First-principles data

r2SCAN gives BaAg2Sn2 (I4/mmm) a formation energy of -0.43 eV/atom.
r2SCAN gives LaBiAl2O6 (Imm2) a formation energy of -2.93 eV/atom.
r2SCAN predicts that BiSc4Te3 (R-3m) has a formation energy of -1.17 eV/atom.
r2SCAN gives C49 TiSi2 (Cmcm) a formation energy of -0.55 eV/atom. When TiSi2 (Fddd) is measured, the formation enthalpy is -42.9 kcal/mol (298 K).
HSE06 predicts that RbPt2S3 (R-3m) has a formation energy of -0.83 eV/atom.
r2SCAN+rVV10 predicts that As3TeSe2 (P-3m1) has a formation energy of -0.05 eV/atom.
optB86b-vdW predicts that RbSr(CO3)F (P-6m2) has a formation energy of -2.56 eV/atom.
r2SCAN predicts that LaYO2(O2) (Cm) has a formation energy of -3.16 eV/atom.
PBEsol predicts that Hf3C2O (C2/m) has a formation energy of -1.58 eV/atom.
PBEsol predicts that ScNi (Pm-3m) has a formation energy of -0.50 eV/atom. Experimentally, ScNi (Pm-3m) has a formation enthalpy of -89.4 kJ/mol (powder, direct synthesis calorimetry).
r2SCAN+rVV10 gives indium(I) iodide (Cmcm) a formation energy of -0.52 eV/atom. As measured, it has a formation enthalpy of -0.6027 eV/atom (298 K).
r2SCAN predicts that Gd3Pd4 (R-3) has a formation energy of -0.86 eV/atom. Measurements on it find a formation enthalpy of -619.5 kJ/mol, or -0.9172 eV/atom (powder, direct synthesis calorimetry).